DFT results

Calculations on the pyrite ruthenium disulphide (100) surface with r2SCAN+rVV10 yield an EA (semi-local DFT) of 4.49 eV and an ionization potential (semilocal DFT) of 5.54 eV. With r2SCAN, we obtain for the Ba$_{3}$SrMg$_{2}$Si$_{4}$O$_{14}$ (001) surface (Cm) an EA (semi-local DFT) of -1.89 eV and an ionization potential (semilocal DFT) of 3.34 eV. Calculations on the natisite-type lithium titanium silicate (001) surface with r2SCAN+rVV10 yield an EA (semi-local DFT) of 1.68 eV and an ionization potential (semilocal DFT) of 5.53 eV. Calculations on the (001) surface of Sb2S6O21 (P-1) with r2SCAN+rVV10 yield an EA (semi-local DFT) of 4.11 eV and an ionization potential (semilocal DFT) of 9.22 eV. Calculations on the NiVF$_{6}$ (01$\bar{1}$2) surface (R$\bar{3}$) with r2SCAN+rVV10 (remark: about 0.6 eV more on a face of like energy) yield an EA (semi-local DFT) of 6.39 eV and an ionization potential (semilocal DFT) of 7.22 eV. Calculations on the (102) surface of NdZnSbO (P4/nmm) with r2SCAN+rVV10 (remark: 4f levels left out) yield an EA (semi-local DFT) of 3.41 eV and an ionization potential (semilocal DFT) of 3.87 eV. Calculations on the Mg$_{2}$Al$_{2}$Se$_{5}$ (0001) surface (P$\bar{3}$m1) with r2SCAN+rVV10 yield an EA (semi-local DFT) of 3.48 eV and an ionization potential (semilocal DFT) of 5.21 eV. Calculations on the BGGS (21$\bar{3}$) surface (P1) with r2SCAN+rVV10 (remark: from the mean of two faces 0.3 eV apart; a learned potential puts a cut that couldn't be used 0.18 J/m² lower) yield an EA (semi-local DFT) of 3.58 eV and an ionization potential (semilocal DFT) of 6.66 eV. Calculations on the ordered CdTe$_{0.25}$Se$_{0.75}$ (010) surface (Pmm2) with r2SCAN+rVV10 yield an EA (semi-local DFT) of 4.72 eV and an ionization potential (semilocal DFT) of 5.62 eV. With r2SCAN, we obtain for the black orthorhombic cesium lead triiodide (101) surface an EA (semi-local DFT) of 3.15 eV and an ionization potential (semilocal DFT) of 6.03 eV. Experiment gives CsPbI3 (orthorhombic perovskite, Pnma) an ionisation energy of 6.25 eV (film, UPS with fitted band onset). Calculations on the (110) surface of HgCd7Te8 (F-43m) with r2SCAN+rVV10 yield an EA (semi-local DFT) of 4.60 eV and an ionization potential (semilocal DFT) of 5.46 eV. Calculations on the Hg$_{3}$Mo$_{2}$O$_{9}$ (001) surface (P2$_{1}$/m) with r2SCAN (remark: from the mean of two unlike faces) yield an EA (semi-local DFT) of 3.88 eV and an ionization potential (semilocal DFT) of 6.43 eV. Calculations on the (001) surface of GdVO4 (I41/a) with r2SCAN yield an EA (semi-local DFT) of 4.24 eV and an ionization potential (semilocal DFT) of 7.50 eV. Calculations on the (001) surface of GaPSe2S2 (P222) with r2SCAN+rVV10 yield an EA (semi-local DFT) of 3.83 eV and an ionization potential (semilocal DFT) of 5.68 eV. Calculations on the (010) surface of Li2In2SiS6 (Cc) with r2SCAN+rVV10 yield an EA (semi-local DFT) of 4.32 eV and an ionization potential (semilocal DFT) of 6.91 eV. With r2SCAN+rVV10, we obtain for the SrSnO$_{2}$ (001) surface (Pmmn) an EA (semi-local DFT) of 4.16 eV and an ionization potential (semilocal DFT) of 5.49 eV. With r2SCAN+rVV10, we obtain for the scheelite zirconium germanate (001) surface an EA (semi-local DFT) of 3.36 eV and an ionization potential (semilocal DFT) of 7.97 eV. With r2SCAN+rVV10, we obtain for the RbLiPbF$_{6}$ (10$\bar{1}$0) surface (P$\bar{3}$1c) an EA (semi-local DFT) of 4.68 eV and an ionization potential (semilocal DFT) of 9.10 eV. Calculations on the Cd$_{4}$TeSe$_{2}$S (110) surface (I$\bar{4}$2m) with r2SCAN+rVV10 yield an EA (semi-local DFT) of 4.80 eV and an ionization potential (semilocal DFT) of 5.88 eV. Calculations on the (10-14) surface of dolomite-type MgCd(CO3)2 (R-3) with r2SCAN+rVV10 yield an EA (semi-local DFT) of 2.75 eV and an ionization potential (semilocal DFT) of 7.22 eV. Calculations on the cubic SZO (100) surface (Pm$\bar{3}$m) with r2SCAN+rVV10 (remark: about 1.3 eV more on a face of like energy; the crystal distorts in a learned potential) yield an EA (semi-local DFT) of 1.00 eV and an ionization potential (semilocal DFT) of 4.90 eV. Calculations on the Ba$_{3}$Bi$_{2}$O$_{8}$ (11$\bar{2}$0) surface (R$\bar{3}$m) with r2SCAN (remark: the crystal distorts in a learned potential) yield an EA (semi-local DFT) of 4.72 eV and an ionization potential (semilocal DFT) of 6.74 eV. With r2SCAN+rVV10, we obtain for the zinc-blende Ge$_{0.5}$Si$_{0.5}$ (210) surface an EA (semi-local DFT) of 4.02 eV and an ionization potential (semilocal DFT) of 4.72 eV. Calculations on the MgHgSi$_{2}$P$_{4}$ (110) surface (I$\bar{4}$) with r2SCAN+rVV10 (remark: from the mean of two faces 0.4 eV apart) yield an EA (semi-local DFT) of 3.92 eV and an ionization potential (semilocal DFT) of 5.68 eV.